DFT results

At the DFT-HSE06 level, trigonal Se (P3₂21) shows a calculated band gap E_g of 1.62 eV. When it is measured, the band gap is 1.8 eV (298 K).

According to PBEsol+D3(BJ), MgTe2 (P63/mmc) has a cell volume per atom of 30.8 Å³/atom. Experiment gives MgTe2 (Pa-3) a volume of 28.89 Å³/atom (diffraction).

At the HSE06@PBE level, a 2D form of As₂S₃ shows an E_vac − E_VBM of 6.26 eV.

According to AM05, Ga₃Al₂N₃As₂ (R3m) has an electronic density of states near the Fermi level (within about 0.2 eV) of 0.141 states/eV per atom.

According to PBE0@PBE, Al2SeS (P-6m2) has a calculated band gap E_g of 2.65 eV.

According to GW (G0W0 from PBE), zinc-blende AlAs (F-43m) (+2.4% uniaxial strain along [001]) has a calculated band gap E_g of 1.95 eV. Experimentally, unstrained AlAs (zincblende, F-43m) has a band gap of 2.23 eV (0 K).

At the DFT-r2SCAN level, Pd₄Se₃S₅ (R3) (+2% (101̄0) biaxial strain) shows an E_strain of 3.333 meV/atom and a half-trace of the in-plane stress tensor (compression negative) of 1.671 GPa.

According to DFT-PBE, a 2D form of WMo₂S₄TeSe (remark: doubtful) has an E_vac − E_VBM of 5.23 eV.

According to DFT-PBEsol, Sn3Ge2SiN8 (C2/m) (+1% uniaxial strain along [001]) has an E_strain of 1.136 meV/atom and a stress along the uniaxial loading direction (positive for tension) of 3.294 GPa.

At the DFT (LDA) level, zinc-blende FeN (F-43m) (+1.5% biaxial strain in the (001) plane) shows a cell volume per atom of 9.0 Å³/atom. In experiments on unstrained FeN (F-43m), the volume is 9.99 Å³/atom (diffraction).

According to r2SCAN+rVV10, the Cu-Cd compound CuCd (Pm3̄m) (remark: doubtful) has an average Fermi velocity of 13.93 10⁵ m/s.

At the PBE+D3(BJ) level, AlB₅P₆ (P6̄2m) (under 4 GPa) shows a calculated band gap E_g of 0.00 eV.

According to DFT (LDA), PbCO₄ (P4/nbm) has an electronic density of states near the Fermi level (within about 0.4 eV) of 0.567 states/eV per atom.

According to MACE-MPA-0 (machine-learned potential), hexagonal YAlO₃ (P6₃/mmc) has a formation enthalpy of -3.38 eV per atom. Experiment gives YAlO3 (perovskite, Pnma) a formation enthalpy of -1813.4 kJ/mol (298 K).

At the DFT-PBEsol level, the niobium zirconium titanium oxide NbZrTiO₆ (P3m1) shows a magnetic moment of 0.11 Bohr magnetons per atom.

At the DFT-PBE level, CaZrPd2Pb (Cmmm) (at 1 GPa) shows an electronic density of states near the Fermi level (within about 0.2 eV) of 0.510 states/eV per atom.